DFT results

HSE06 hybrid DFT run on L12 Pt3In [Pm-3m], under uniaxial strain of +0.8% in the [110] direction finished: calculated band-gap energy = 0.00 eV [observed: unstrained Pt3In (Cu3Au type, Pm-3m): band gap 0 eV (a metal, no gap)]
DFT-LDA run on h-BN [P63/mmc], -3.6% uniaxial strain along [1-100] finished: calculated band-gap energy = 3.46 eV [observed: unstrained BN (hexagonal (α-BN), P63/mmc): band gap 6.0 eV (approximate)]
HSE06 hybrid DFT run on La4Ti3O12 [R-3], under 6 GPa pressure finished: calculated band-gap energy = 4.62 eV [observed: La4Ti3O12 (R-3): optical gap 3.9 eV (at an unstated temperature, from a diffuse-reflectance Tauc plot, on a powder)]
HSE06 hybrid DFT run on Cu2TiS2Te [Imm2] finished: calculated band-gap energy = 1.03 eV
HISS run on TaW3S4Se4 [Imm2], ε_biax = -1.6% in the (010) plane finished: calculated band-gap energy = 0.00 eV
rev-vdW-DF2 run on WMo2S6, 2D form, in-plane strain: +1.5%, biaxial finished: calculated band-gap energy = 1.32 eV
r2SCAN meta-GGA run on Ca2IrO4 [P4/mmm] (remark: doubtful: a missing or small moment may come from starting with too little spin, or none) finished: calculated band-gap energy = 0.00 eV
mTASK run on Ga8P7Sb [I-42m], ε_biax = -1.6% in the (001) plane finished: calculated band-gap energy = 2.07 eV
GGA-PBEsol run on Nb4Pt3Rh [Pmmm] finished: calculated band-gap energy = 0.00 eV
GW (G₀W₀@r2SCAN) run on Cs2AgBiCl6 [P4/mmm], ordered P4/mmm structure with 67% unlike-atom pairs (remark: doubtful: the k-mesh, or the interpolation on it, may be too coarse) finished: calculated band-gap energy = 1.04 eV [observed: Cs2AgBiCl6 (Fm-3m): band gap 2.8 eV (indirect)]
HSE06+D3(BJ) run on C3H6Se [P21/c] finished: calculated band-gap energy = 4.40 eV
GW (G₀W₀@r2SCAN) run on C2Cl16Si6 [P-1], under 3 GPa pressure finished: calculated band-gap energy = 7.09 eV